First-principles data

| formula | symmetry | case | theory | remark | result | observed |
|---|---|---|---|---|---|---|
| Cu3Au-type ScPt$_3$ | - | - | MACE-MPA-0 (machine-learned potential) | - | formation energy per atom -1.06 eV/atom | formation enthalpy -380 kJ/mol |
| Sc$_2$InAlN$_4$ (scandium indium aluminum nitride) | P2/m | - | MACE-MPA-0 (machine-learned potential) | - | formation energy per atom -1.14 eV/atom | - |
| hafnium(IV) sulfide (HfS$_2$) | Pa$\bar{3}$ | - | r²SCAN | - | calculated band gap 0.81 eV | HfS2 (P-3m1): band gap 2.0 eV (indirect) |
| half-Heusler MgCuSb | F-43m | -0.75% biaxial strain in the (001) plane | PBE | - | cell volume per atom 20.1 Å^3/atom | unstrained MgCuSb (F-43m): volume 19.55 Å³/atom (diffraction) |
| Pb$_2$Bi intermetallic | P6$_3$/mmc | - | PBE | - | cell volume per atom 32.6 Å^3/atom | - |
| ordered Zr$_{0.25}$Ti$_{0.75}$O$_2$ | Cm | P = 10 GPa | GFN1-xTB (tight binding) | doubtful | m$_h$* (harmonic average over directions) 3.200 mₑ | - |
| ZnCNi$_3$ | Pm$\bar{3}$m | - | PBEsol | - | cell volume per atom 10.3 Å^3/atom | - |
| Ni$_2$AgSn intermetallic | Fm$\bar{3}$m | - | PBEsol | - | formation energy per atom -0.09 eV/atom | - |
| D022 titanium trialuminide | - | - | LDA | - | DOS near E$_F$ (about ±0.2 eV) 0.413 states/eV per atom; avg. Fermi velocity v$_F$ 4.769 10⁵ m/s; E − E(C2/m) -266.3 meV per atom | - |
| MgGeNBi | P3m1 | - | MACE-MPA-0 (machine-learned potential) | without LO-TO splitting | highest optical phonon frequency at Γ 611 cm-1 | - |
| hcp elemental ruthenium | - | biaxial ε$_∥$ = -2.4%, (11$\bar{2}$0) plane | r²SCAN | - | cell volume per atom 13.1 Å^3/atom | unstrained Ru (P63/mmc): volume 13.57 Å³/atom (diffraction) |
| GaAlPAs | R3m | +1% biaxial strain in the (11-20) plane | GFN1-xTB (tight binding) | - | cell volume per atom 22.6 Å^3/atom | - |
| nickel disilicide (NiSi$_2$) | I4/mcm | - | rVV10 | - | DOS near E$_F$ (about ±0.2 eV) 0.345 states/eV per atom | - |
| Lu$_2$ScAlO$_6$ (lutetium scandium aluminum oxide) | I4/m | - | PBE | doubtful | m$_h$* (harmonic average over directions) 1.087 mₑ | - |
| TaWCr$_2$P$_4$ (tantalum tungsten chromium phosphide) | Amm2 | applied [100]–[010] shear of +4.5% | r²SCAN | - | mean NN distance 2.348 Å; minimum first-shell distance around P 2.317 Å; largest P–ligand distance in the first coordination shell 2.536 Å | - |
| WTiO$_4$ (tungsten titanium oxide) | Cmmm | - | PW91 | - | DOS near E$_F$ (about ±0.2 eV) 0.630 states/eV per atom | - |
| SnMoS$_4$ (tin molybdenum sulfide) | P$\bar{6}$m2 | - | PBE+D3(BJ) | - | theoretical density 4.884 g/cm3; mean NN distance 2.500 Å; length of lattice vector a 3.367 Å; c-axis lattice parameter 11.88 Å; average nearest-neighbor distance at the 6-coordinate Sn site 2.546 Å | - |
| ordered In$_{0.5}$Ga$_{0.5}$Se | - | freestanding sheet | PBEsol | - | average two-dimensional elastic modulus E$_{2D}$ 59.15 N/m | - |
| ScInAl2O6 | R3 | -1.5% uniaxial strain along [0001] | SevenNet-0 (machine-learned potential) | - | ΔE vs. the undeformed cell 1.395 meV per atom; uniaxial normal stress (compression negative) -2.892 GPa | - |
| defect chalcopyrite cadmium gallium telluride | - | +2% biaxial strain in (100), no Poisson relaxation | PW91 | - | m$_h$* (harmonic average over directions) 0.214 mₑ | - |
| SnTeO$_4$ | Pnma | - | PBEsol | - | theoretical density 4.894 g/cm3; mean NN distance 1.896 Å; length of lattice vector a 9.160 Å; b-axis length 6.068 Å; c-axis lattice parameter 7.577 Å; average nearest-neighbor distance at the 4-coordinate Te site 1.838 Å | - |
| CdMnSe$_2$ (cadmium manganese selenide) | Cm | biaxial ε$_∥$ = +1.6%, (010) plane | LAK | - | net spin moment 0.00 μB per atom | - |
| ordered Al$_{0.75}$In$_{0.25}$P | Amm2 | under uniaxial strain of +1.5% in the [100] direction | PBE | - | ΔE vs. the undeformed cell 1.673 meV per atom; uniaxial normal stress (compression negative) 1.628 GPa | - |
| Pb$_2$SnHfO$_6$ (lead tin hafnium oxide) | P4/mmm | - | PBEsol | - | theoretical density 9.792 g/cm3; mean NN distance 2.207 Å; length of lattice vector a 4.103 Å; c-axis lattice parameter 8.133 Å; average nearest-neighbor distance at the 6-coordinate Hf site 2.049 Å | - |
| Mg$_3$Zn$_5$Se$_2$Te$_6$ | R3m | - | PET-OMat-S (machine-learned potential) | - | bulk elastic modulus 40 GPa | - |
| gray elemental selenium | - | - | PET-OMat-S (machine-learned potential) | without LO-TO splitting | highest optical phonon frequency at Γ 227 cm-1 | highest zone-centre phonon 233 cm⁻¹ (trigonal, vibrational spectroscopy) |
| HfPtS$_4$ (hafnium platinum sulfide) | P2/m | biaxial ε$_∥$ = -3.6%, (100) plane | rev-vdW-DF2 | - | m$_h$* (harmonic average over directions) 0.584 mₑ; ⟨σ$_∥$⟩ (tension positive) -5.789 GPa | - |
| stannite CZGeSe | I$\bar{4}$2m | biaxial ε$_∥$ = +3%, (001) plane | PET-OMAD-S (machine-learned potential) | - | cell volume per atom 21.8 Å^3/atom | unstrained Cu2ZnGeSe4 (I-42m): volume 21.73 Å³/atom (diffraction) |
| TaSnS$_4$ (tantalum tin sulfide) | P2/m | - | PBE+D3(BJ) | - | length of lattice vector a 5.633 Å; b-axis length 3.513 Å; c-axis lattice parameter 6.466 Å; theoretical density 5.553 g/cm3; mean NN distance 2.487 Å; β angle of the conventional unit cell 90.96 deg | - |
| Os$_2$MgZn$_4$Ga intermetallic | R$\bar{3}$m | - | PET-MAD-S 1.6 (machine-learned potential) | - | formation energy per atom 0.20 eV/atom | - |
| ZrHf3Si4 | Cmc21 | - | r²SCAN | - | DOS near E$_F$ (about ±0.4 eV) 0.260 states/eV per atom | - |
| stannite Cu$_2$HgSiTe$_4$ | - | under uniaxial strain of +0.75% in the [110] direction | r²SCAN | - | length of lattice vector a 6.176 Å; c-axis lattice parameter 11.79 Å; theoretical density 6.399 g/cm3; mean NN distance 2.598 Å; minimum first-shell distance around Cu 2.573 Å; largest Cu–ligand distance in the first coordination shell 2.576 Å | unstrained Cu2HgSiTe4 (stannite, I-42m): density 6.551 g/cm³ (300 K, X-ray); unstrained Cu2HgSiTe4 (tetragonal, I-42m): a = 6.092, c = 11.831 Å |